Computed values

With r2SCANh, we obtain for Ni₃Sn₄ (C2/m, #12) a G_iso of 58.1 GPa, an orientation-averaged Young's modulus of 150 GPa, an isotropic Poisson's ratio of 0.289, a c11 of 213 GPa, a c12 of 76.6 GPa and a c13 of 72.0 GPa. Measurements on it find a shear modulus of 50 GPa (293 K, from Young's modulus and Poisson's ratio measured in compression), a Young's modulus of 133.3 GPa (monoclinic) and a Poisson's ratio of 0.33 (298 K).
With B3LYP, we obtain for Ca3ZrSi2O9 (P21/c) a cell length a of 7.409 Å, a lattice parameter b of 10.316 Å, a lattice constant c of 10.495 Å and a β of 91.06 degrees.
With r2SCAN+D3, we obtain for KSbSe2 (P-1) an E_form of -0.83 eV per atom.
Calculations on wulfenite (lead molybdate) (I4₁/a, #88) with r²SCAN yield a high-frequency dielectric constant ε∞ of 4.91.